At the r2SCAN+rVV10 level, KTl2BS3 (P21/m) shows a volume of 24.7 Å³/atom.
At the r2SCAN level, Cu5LaBa2S6 (C2/m) shows a volume of 20.9 Å³/atom.
At the r2SCAN level, Sc2HfTaN4 (P2/m) shows a volume of 11.1 Å³/atom.
At the r2SCAN level, Ir3Ni5 (Cmmm) shows a volume of 12.0 Å³/atom.
At the r2SCAN level, Rh6RuCr (P4/mmm) shows a volume of 13.6 Å³/atom.
According to r2SCAN, Cu2SrSiS4 (I222) has a volume of 20.3 Å³/atom.
At the r2SCAN+U level, PuScNaBr6 (P-31c) shows a volume of 32.3 Å³/atom.
At the r2SCAN level, GaCo2Ge (P4/mmm) shows a volume of 11.8 Å³/atom.
At the r2SCAN level, RuMgSbO6 (P4_2nm) shows a volume of 11.0 Å³/atom.
At the r2SCAN level, PbFrF3 (R3c) shows a volume of 22.7 Å³/atom.
According to r2SCAN, Zn9Zr2La (R-3m) has a volume of 17.1 Å³/atom.
At the r2SCAN level, AgRu5Sc6 (Immm) shows a volume of 16.7 Å³/atom.
At the r2SCAN+rVV10 level, Rb2NaZn2H5C4O14 (P2_1/c) shows a volume of 10.8 Å³/atom. As measured, Rb2NaZn2H5C4O14 (P21/c) has a volume of 11.19 Å³/atom (diffraction).
According to r2SCAN+rVV10, C14H16N2O2S4 (P21/c) has a volume of 10.2 Å³/atom.
At the r2SCAN level, RuScH3 (Cmc2_1) shows a volume of 8.7 Å³/atom.
According to r2SCAN, Sr5In2Ga (Pbam) has a volume of 36.7 Å³/atom.
At the r2SCAN level, Al4Zn2La3 (C2/m) shows a volume of 24.4 Å³/atom.
At the r2SCAN level, NiCaSi2 (P6_3/mmc) shows a volume of 17.2 Å³/atom.
According to r2SCAN, TiCrAgS4 (I2_12_12_1) has a volume of 19.2 Å³/atom.
At the r2SCAN+rVV10 level, CeCaLi2Br8 (P-1) shows a volume of 30.8 Å³/atom.
According to r2SCAN, PtRh2Cr (P4/mmm) has a volume of 14.0 Å³/atom.
According to r2SCAN+rVV10, Al2PtBr8 (C2/m) has a volume of 31.3 Å³/atom.
At the r2SCAN level, Pt2Ni3Mo (C2/m) shows a volume of 12.9 Å³/atom.
At the r2SCAN level, Cu3Rh2Sc4 (C2/m) shows a volume of 16.2 Å³/atom.